DFT results

## Al10Ga2CoSc2 (P4/mmm, tetragonal), spin-orbit: if heavy
phonons alone in r2SCAN, at 300 K results
phonon-limited resistivity at 300 K in r2SCAN, with any correction for spin-orbit coupling: 12.77 μΩ cm
mean free path of electrons at 300 K in r2SCAN, with any correction for spin-orbit coupling: 11.6 nm

## RhMgLiSi (F-43m, cubic)
a learned potential, on a structure that the potential relaxed and DFT didn't results
volume by a learned potential, on a structure that it relaxed and DFT didn't: 13.43 Å³ per atom
formation energy by a learned potential, on a structure that it relaxed and DFT didn't: -0.499 eV per atom
energy above rivals by a learned potential, on a structure that it relaxed and DFT didn't: 62 meV per atom

## Zn2CaGe2 (I4/mmm, tetragonal), element: Ca
a learned potential, harmonic, on a structure that the potential relaxed and DFT didn't results
lowest optical phonon at Γ (negative if imaginary) by a learned potential: -67 cm⁻¹
highest phonon at Γ without the LO shift by a learned potential: 250 cm⁻¹
lowest phonon among the waves that double the cell (negative if imaginary) by a learned potential: -33 cm⁻¹
most imaginary phonon (negative, or 0 if there is none) by a learned potential: -67 cm⁻¹
top of the phonon spectrum by a learned potential: 250 cm⁻¹

## Ti6O11 (P1, triclinic)
r2SCAN+U results
density: 4.24 g/cm³
energy above competing phases: 3 meV/atom

## NaAgIn2Se4 (P2/m)
r2SCAN+rVV10 results
volume: 22.8 Å³/atom

## Bi2Mg2Ca (P-3m1, trigonal)
r²SCAN results
net magnetic moment: 0.00 μB/atom

## Pt2ZnO5 (Cc, monoclinic)
r²SCAN results
lattice thermal conductivity in its best direction at 300 K by the Boltzmann equation in r2SCAN: 14.66 W/(m K)

## CoFe3Pa2 (R-3m, rhombohedral)
r²SCAN results
volume: 15.2 Å³/atom

## Tl2Pb3O4 (C2/c), temperature: 300
r²SCAN results
lattice thermal conductivity along c at 300 K by the Boltzmann equation in r2SCAN: 1.22 W/(m K)

## Ra3LaB3O9 (R-3, rhombohedral), temperature: 300
r²SCAN results
lattice thermal conductivity along c at 300 K by the Boltzmann equation in r2SCAN: 1.02 W/(m K)

## NdWN3 (Pna21), (100) surface
r²SCAN results
surface energy: 1.35 J/m2

## Cd3Cs2Te4 (P4_2/mcm, tetragonal)
r2SCAN+rVV10 results
volume: 37.4 Å³/atom
experiment: Cd3Cs2Te4 (Ibam): volume = 37.08 Å³/atom (diffraction)